Calculated properties

With HSE06, we obtain for CoFe2Ge [P4/mmm] (-0.5% biaxial strain parallel to (100)) a magnetic moment of 2.0 μB/atom. As measured, unstrained CoFe2Ge (F-43m) has a saturation moment per atom of 1.35 μB (polycrystal, 5 K, SQUID magnetometry at 5 T). Calculations on ordered Mg1.5Hg0.5MnTe3 [P3m1] with LDA+U (remark: not the ground state) yield a magnetic moment of 0.8 μB/atom. Calculations on Cu3Co4Ti [I4/mmm] (in the unit cell of TiCo4Al3) with SOGGA yield a magnetic moment of 0.4 μB/atom. With LDA, we obtain for Mn3InC [Pm-3m] a magnetic moment of 1.3 μB/atom. With r2SCAN+rVV10, we obtain for L21 AlCo2Ta (-1.5% biaxial strain parallel to (001)) a magnetic moment of 0.5 μB/atom. Measurements on unstrained AlCo2Ta (Fm-3m) find a saturation moment per atom of 0.375 μB. With WC, we obtain for MnTiF6 (manganese(II) hexafluorotitanate) [Fm-3m] a magnetic moment of 0.6 μB/atom. With PBEsol, we obtain for Mg4Sc4CoNi [Cmmm] a magnetic moment of 0.0 μB/atom. With PBEsol, we obtain for MnEuSbF [Pmmn] (under an applied pressure of 1.5 GPa) a magnetic moment of 0.0 μB/atom.